Calculated properties

| crystal | space group | case | functional | remark | result | experimental value |
|---|---|---|---|---|---|---|
| PbSb2O3S3 | Cm | neutral Sb vacancy, 27-atom cell, from the pure elements | GGA-PBEsol | - | defect formation energy 4.16 eV | - |
| Cr2TiS4 (001) | C2/m | 15.8 Å thin film | r2SCAN+rVV10 | - | calculated band gap 0.00 eV | - |
| ordered InSb0.5As0.5 (100) | P-4m2 | 11.4 Å thin film | GGA-PBE | - | surface energy 0.39 J/m2 | - |
| LiSbTe2 (10-10) | P-3m1 | 14.8 Å thin film | HSE | - | electron affinity 4.01 eV | - |
| fluorite-type scandium dihydride (110) | Fm-3m | 5.0 Å thin film | DFT-LDA | - | work function 2.71 eV | - |
| β-lithium aluminide (110) | - | 6.7 Å thin film | GGA-PBE | - | surface energy 0.73 J/m2 | - |
| 2H-TaS2 | P63/mmc | sheet, 2 layers | r²SCAN | - | density of states within about 0.2 eV of the Fermi level 0.722 states/eV per atom | - |
| manganese sulfide (001) | Fm-3m | 12.4 Å thin film | LDA (VWN) | not the ground state | density of states within about 0.2 eV of the Fermi level 0.666 states/eV per atom; spin polarisation near the Fermi level -31.43 %; largest spin moment on one atom 3.833 μB | - |
| TiIrO4 | Cmmm | - | MACE-MPA-0 (machine-learned potential) | - | volume 11.1 Å³/atom | - |
| Zr | - | (0001) film, about 8 Å thick, with Fe for the outermost Zr | GGA-PBE | - | net moment 1.04 μB/atom | - |
| β-aluminum titanate | Cmcm | - | AM05+U | - | hole mass (harmonic mean over directions) 1.057 m_e | - |
| wurtzite AlP | P63mc | - | GGA-PBE | - | calculated band gap 1.96 eV | AlP (zincblende, F-43m): band gap = 2.45 eV (298 K, indirect) |
| MoSSe | Pnma | sheet, 1 layer | r2SCAN+D3(BJ) | - | ionization energy 5.80 eV | - |
| ordered In0.5Ga0.25Al0.25Sb (010) | Cm | 6.8 Å thin film | r²SCAN | - | mean distance to the nearest neighbour 2.707 Å; distance between the film's outermost nuclei 5.122 Å; shortest distance between two atoms 2.634 Å | - |
| Y3ScIn4Al4N12 | P3m1 | - | SevenNet-0+D3(BJ) (machine-learned potential) | - | volume 11.6 Å³/atom | - |
| antimony telluride | - | Bi on the Te site (6-fold site) in a sheet, 16.7% Bi-doped, at an in-plane biaxial strain of -0.5% | DFT-LDA | - | height between the outermost atoms 7.441 Å; mean distance from the doped site to its 6 nearest neighbours 3.116 Å; change in area per atom 0.000 % | - |
| TiTaSi4 | Amm2 | neutral Ta antisite on the Ti site, 30 atoms/cell | r²SCAN | - | mean outward shift of the defect site's first shell of neighbours 0.028 Å; largest shift of a host atom 0.039 Å | - |
| ZrGa2-type TiAl2 | - | - | GGA-PBE | - | volume 15.9 Å³/atom | volume = 16.09 Å³/atom (diffraction) |
| Mn2Fe5Co | C2/m | - | GGA-PBEsol | - | volume 10.8 Å³/atom | - |
| Al3GaO6 | Cm | - | GGA-PBE | - | volume 10.0 Å³/atom | - |
| hexagonal GST124 (10-11) | - | 11.2 Å thin film | GGA-PBEsol | doubtful: it includes the strain energy of another functional's geometry | surface energy 0.43 J/m2 | - |
| TaWSe2Te2 | P3m1 | Bi substituting for Se (next to 3 Ta), under +2% of biaxial strain in the (0001) plane, 1 in 8 | DFT-LDA | doubtful: it includes the strain energy of another functional's geometry | substitution energy 2.28 eV | - |
| ordered Cd0.5Hg0.5Te (100) | Pmn21 | 9.2 Å thin film | TPSS | - | electron affinity 3.86 eV | - |
| zinc-blende GaAs | F-43m | (110) surface, 12.1 Å film | PET-OMat-S (machine-learned potential) | - | surface energy 0.55 J/m2 | surface energy = 0.76 J/m² (single crystal, (110) face, double cantilever beam) |
| Nb5V2 | C2/m | (100) surface, 13.9 Å film | r²SCAN | - | work function 3.83 eV | - |
| IrCoAl4 | P4/mmm | neutral Ir vacancy, supercell size: 24 atoms, reference: pure elements | PET-MAD-S 1.6 (machine-learned potential) | - | defect formation energy 3.21 eV | - |
| WMo | Cmmm | (010) surface, 11.1 Å film | r²SCAN | doubtful: it includes the strain energy of another functional's geometry | surface energy 3.21 J/m2 | - |
| VO2 | - | (100) film, about 9 Å thick | PBE+U | - | work function 6.07 eV | - |
| zinc blende Si0.5Ge0.5 | - | - | GGA-PBE | - | lattice constant a 5.613 Å | - |
| Mo2Cr (110) | I4/mmm | 8.7 Å thin film | GGA-PBE | doubtful | calculated band gap 0.00 eV | - |
| AgAu | P4/mmm | (101) surface, 9.4 Å film | GGA-PBEsol | - | density of states within about 0.2 eV of the Fermi level 0.310 states/eV per atom | - |
| ReO3-type aluminum fluoride | - | neutral F vacancy, Al-rich case, periodic cell with 32 atoms | PBEsol+D3(BJ) | doubtful: it includes the strain energy of another functional's geometry | defect formation energy 2.19 eV | - |